formula; space group; system; method; remark; result; expt.
InGa2AlO6; R3; -0.5% biaxial strain in the (0001) plane; DFT-LDA; -; calculated direct band gap 2.510 eV; -
1T-Se2Ta; P-3m1, #164; -; PBE+D3(BJ); -; average volume per atom 21 Å^3/atom; Se2Ta (P63/mmc): volume 21.67 Å³/atom (diffraction)
ordered WS0.5Se1.5; P-6m2, #187; P-6m2 order with 15% unlike pairs; GFN1-xTB (tight binding); -; average volume per atom 18 Å^3/atom; -
Si2W; P6/mmm, #191; -; LAK; doubtful: it includes the strain energy of another functional's geometry; energy per atom referenced to the MoSi2-type structure 739.5 meV/atom; -
ZrTiO4; P21/m; +1.5% biaxial strain in the (100) plane; SevenNet-l3i5 (machine-learned potential); -; "total energy per atom referenced to zero strain 4.185 meV/atom; average in-plane stress (tensile positive) 3.818 GPa"; -
Hf2PbS6Sr; Amm2, #38; -; MACE-MPA-0 (machine-learned potential); -; average volume per atom 24 Å^3/atom; -
C40 TaSi2; P6422; -; r2SCAN meta-GGA; -; average volume per atom 14 Å^3/atom; volume 14.47 Å³/atom (diffraction)
RhSi3Tb; I4mm, #107; -1.5% biaxial strain in the (001) plane; DFT (PBE); -; "near-Fermi-level density of states (DOS, window half-width ≈ 0.2 eV) 2.081 states/eV per atom; spin polarization around the Fermi energy -86.98 %; maximum site-projected spin moment 5.709 μB; total energy per atom referenced to zero strain 34.75 meV/atom; average in-plane stress (tensile positive) -2.791 GPa"; -
Li8SnO6; P63cm; -; r2SCAN meta-GGA; -; "stiffness matrix element C33 132.2 GPa; stiffness matrix element C44 56.50 GPa; Poisson's ratio (Hill) 0.247; polycrystalline longitudinal sound velocity 6.729 km/s; vt (polycrystal) 3.902 km/s; θD from elastic constants 601.9 K"; -
Pb4Se5Sn; I4/mmm, #139; +1.6% biaxial strain in the (001) plane; GFN1-xTB (tight binding); -; average volume per atom 26 Å^3/atom; -
SnGeSe2; Pmc21; -1.5% biaxial strain in the (001) plane; DFT-LDA; -; hole effective mass (harmonic mean over directions) 0.301 m₀; -
Bi2Cr2K2O7; C2/m, #12; -; PBE+U; -; magnetic moment 0.0 Bohr magnetons per atom; -